DFT results

At the r2SCAN+U level, cubic AgFeIn₄O₈ (F4̄3m) shows a volume of 13.4 Å³/atom.

At the DFT-PBE level, PbGeTe2 (R3m) shows a volume of 31.5 Å³/atom.

At the DFT-r2SCAN level, Lu2ZnPtO6 (P21/c) shows a volume of 11.3 Å³/atom.

At the DFT-HSE06 level, rhombohedral CaLu₂HfO₆ (R3) shows a volume of 13.5 Å³/atom.

According to r2SCAN+rVV10, triclinic Th(SeO₃)F₂ (P1̄) has a volume of 14.4 Å³/atom.

At the HSEsol level, monoclinic K₇I₅ (C2/m) shows a volume of 48.2 Å³/atom.

At the r2SCAN+rVV10 level, B12O17Cl2 (C2) shows a volume of 11.0 Å³/atom.

According to DFT-PBE, orthorhombic La₃Tl₅ (Cmcm) has a volume of 30.7 Å³/atom.

According to r2SCAN+D4, monoclinic gallium triiodide (P2₁/c) has a volume of 41.7 Å³/atom. In the lab, it shows a volume of 41.08 Å³/atom (diffraction).

At the r2SCAN+U level, monoclinic Li₃CoFeO₅ (C2) shows a volume of 8.3 Å³/atom.

According to DFT-r2SCAN, cubic TbInF₆ (Fm3̄m) has a volume of 19.3 Å³/atom.

According to r2SCAN+U, orthorhombic CsNiO₂ (Cmce) has a volume of 18.9 Å³/atom.

According to DFT-r2SCAN, hexagonal NaSrSb (P6₃/mmc) has a volume of 31.3 Å³/atom.

According to DFT-PBE, orthorhombic LuAl₂B₆ (Immm) has a volume of 9.7 Å³/atom.

At the r2SCAN+rVV10 level, orthorhombic VN₂Br₂ (Immm) shows a volume of 21.6 Å³/atom.

According to r2SCANh, CaFe2O4-type strontium indate has a volume of 13.2 Å³/atom. In the lab, it shows a volume of 13.10 Å³/atom (diffraction).